| Crystal | Space group | Case | experiment | Functional | Remark | Result |
|---|---|---|---|---|---|---|
| In2Al3P4As | R3m, #160 | - | - | r²SCAN-L | - | harmonic mean of the directional hole effective masses 0.309 m_e |
| SrPd intermetallic | Cmcm, #63 | - | a = 4.19, b = 11.31, c = 4.52 Å (on the paper's own axes) | r2SCAN | - | mass density 5.939 g/cc; ⟨dNN⟩ 2.980 Å; a 4.236 Å; lattice constant b 11.33 Å; unit-cell edge length c 4.523 Å; Pd-site bond length averaged over the 2 nearest neighbours 2.775 Å |
| MgHfPdIn | F-43m | - | - | r2SCAN | doubtful | average band velocity magnitude at EF 6.254 10⁵ m/s |
| Al4HfZrN4 (aluminum hafnium zirconium nitride) | P2/m, #10 | - | - | LDA (VWN) | doubtful: it includes the strain energy of another functional's geometry | mixing energy relative to Al2ZrN2 and Al2HfN2 in the R-3m structure 0.664 meV/atom |
| NaAg3ZrTe4 (sodium silver zirconium telluride) | P-43m, #215 | - | - | HSE06 | - | bulk elastic modulus 26 GPa |
| In6Te3Se2S | P1, #1 | - | - | vdW-DF3-opt2 | - | E_f -0.4 eV atom⁻¹ |
| Ta2Rh2In | I4/mmm | - | - | HSE06 | - | V/N 17 Å^3/atom |
| ordered Mg0.5Zn0.5O | P4/nmm, #129 | (001) biaxial strain, ε = -1% | - | PBEsol | - | E(ε) − E(0) 2.067 meV/atom; mean in-plane stress σ∥ (positive = tensile) -2.966 GPa |
| Pd2InF8 (palladium indium fluoride) | C2/m, #12 | - | - | HSE06 | - | E_f -1.7 eV atom⁻¹ |
| anatase (titanium dioxide) | - | - | TiO2 (anatase, I41/amd): thermal conductivity = 5.7 W/(m K) (300 nm polycrystalline sputtered film, through-thickness, electrical conductivity below 3 S/m, pulsed light heating thermoreflectance) | r2SCAN | - | κl,avg (300 K) 11.68 W/m-K; lattice thermal conductivity (κxx + κyy + κzz)/3 at 300 K with one isotope per element 11.73 W/m-K |
| CaTi2Ir2 intermetallic | I4/mmm, #139 | - | - | r2SCAN | - | a 4.227 Å; unit-cell edge length c 10.85 Å; mass density 8.916 g/cc; ⟨dNN⟩ 2.685 Å; distance from titanium to the closest atom in its first coordination shell 2.541 Å; d_max from Ti to its first coordination shell 2.541 Å |
| NbW2Mo intermetallic | Fm-3m, #225 | - | - | rev-vdW-DF2 | - | lowest zone-centre optic mode frequency (negative when imaginary) 162.6 1/cm |
| Cd3Sn3BiAs2Sb3 | Cm, #8 | - | - | GAM | - | V/N 37 Å^3/atom |
| B2 TiCo | Pm-3m | +2% biaxial strain in the (110) plane | - | MEAM (force field) | - | lowest zone-centre optic mode frequency (negative when imaginary) 286.1 1/cm |
| YNiAl2 | P4/mmm | - | - | LDA | - | V/N 17 Å^3/atom |
| Pt5InAl4 | P4/mmm | on the lattice of Rh5InAl4 | - | TM | - | electronic density of states near the Fermi level (within about 0.2 eV) 0.307 states/eV per atom |